Simulation summary

Ta2TiMoS8 (Pmm2, #25), under biaxial strain of +1% in the (010) plane
functional: r²SCAN+D3(BJ)
unit cell dimension a: 3.305 Å
cell parameter along the b axis: 12.14 Å
c: 5.787 Å
ρ_calc: 5.451 g/cm^3
mean distance to the closest neighbouring atom: 2.443 Å
shortest Ta–neighbor distance in the first coordination shell: 2.457 Å

Al7InN4P4 (Cm, #8), under biaxial strain of +2% in the (010) plane
functional: GGA-PBE
unit cell dimension a: 11.80 Å
cell parameter along the b axis: 6.944 Å
c: 8.530 Å
ρ_calc: 3.124 g/cm^3
mean distance to the closest neighbouring atom: 2.073 Å
shortest P–neighbor distance in the first coordination shell: 2.336 Å

V4HgO10 (C2/m)
functional: PBE+U
unit cell dimension a: 23.02 Å
cell parameter along the b axis: 3.691 Å
c: 9.873 Å
interaxial angle β in the conventional cell: 93.10 deg

Sr6MnNb2O12 (C2/m, #12)
functional: PBE+U
unit cell dimension a: 17.23 Å
cell parameter along the b axis: 5.762 Å
c: 7.032 Å
interaxial angle β in the conventional cell: 113.9 deg

Cu6GaBi (P-6m2, #187)
functional: GGA-PBE
unit cell dimension a: 5.674 Å
c: 4.204 Å
ρ_calc: 9.349 g/cm^3
mean distance to the closest neighbouring atom: 2.595 Å
shortest Bi–neighbor distance in the first coordination shell: 2.793 Å
maximum first-shell Bi–neighbour separation r_max: 2.837 Å

zirconium triselenide (P21/m, #11), +2% strain applied along the [010] axis
functional: r²SCAN+D3(BJ)
unit cell dimension a: 5.408 Å
cell parameter along the b axis: 3.834 Å
c: 9.417 Å
ρ_calc: 5.629 g/cm^3
mean distance to the closest neighbouring atom: 2.545 Å
shortest Se–neighbor distance in the first coordination shell: 2.344 Å
experiment: ZrSe3 (P21/m): a = 5.411, b = 3.749, c = 9.44 Å (on the paper's own axes)

monoclinic zirconium(IV) oxide, under biaxial strain of -1.5% in the (010) plane
functional: LDA
unit cell dimension a: 4.986 Å
cell parameter along the b axis: 5.215 Å
c: 5.147 Å
ρ_calc: 6.200 g/cm^3
mean distance to the closest neighbouring atom: 2.047 Å
shortest Zr–neighbor distance in the first coordination shell: 2.016 Å
experiment: ZrO2 (P21/c): a = 5.147, b = 5.205, c = 5.319 Å (powder XRD, on the paper's own axes); unstrained ZrO2 (monoclinic, P21/c): density = 5.89 g/cm³ (298 K)

Sc2GaN3 (I4/mmm, #139), -3.6% strain applied along the [001] axis
functional: GGA-PBEsol
unit cell dimension a: 3.162 Å
c: 12.68 Å
ρ_calc: 5.281 g/cm^3
mean distance to the closest neighbouring atom: 2.072 Å
shortest N–neighbor distance in the first coordination shell: 2.067 Å
maximum first-shell N–neighbour separation r_max: 2.236 Å

ordered W0.125Mo0.875N (P-6m2, #187), -3% strain applied along the [1-100] axis
functional: GGA-PBEsol
unit cell dimension a: 2.776 Å
c: 22.77 Å
ρ_calc: 10.37 g/cm^3
mean distance to the closest neighbouring atom: 2.122 Å
shortest Mo–neighbor distance in the first coordination shell: 2.107 Å
maximum first-shell Mo–neighbour separation r_max: 2.225 Å

alpha-tungstia (P4/nmm, #129)
functional: GGA-PBE
unit cell dimension a: 5.366 Å
c: 3.984 Å
ρ_calc: 6.712 g/cm^3
mean distance to the closest neighbouring atom: 1.841 Å
maximum first-shell O–neighbour separation r_max: 1.914 Å
experiment: a = 5.25, c = 3.915 Å (tetragonal, above 700 °C); WO3 (P21/c): density = 7.16 g/cm³

NaV3S2O14 (R32, #155)
functional: PBE+U
unit cell dimension a: 7.022 Å
c: 18.81 Å

α-silver antimony disulfide (C2/c, #15)
functional: r²SCAN
unit cell dimension a: 12.78 Å
cell parameter along the b axis: 4.616 Å
c: 13.26 Å
ρ_calc: 5.043 g/cm^3
mean distance to the closest neighbouring atom: 2.455 Å
interaxial angle β in the conventional cell: 98.59 deg
experiment: a = 12.859, c = 13.227 Å (295 K, powder XRD, on the paper's own axes), density = 5.29 g/cm³ (miargyrite, X-ray density from unit cell)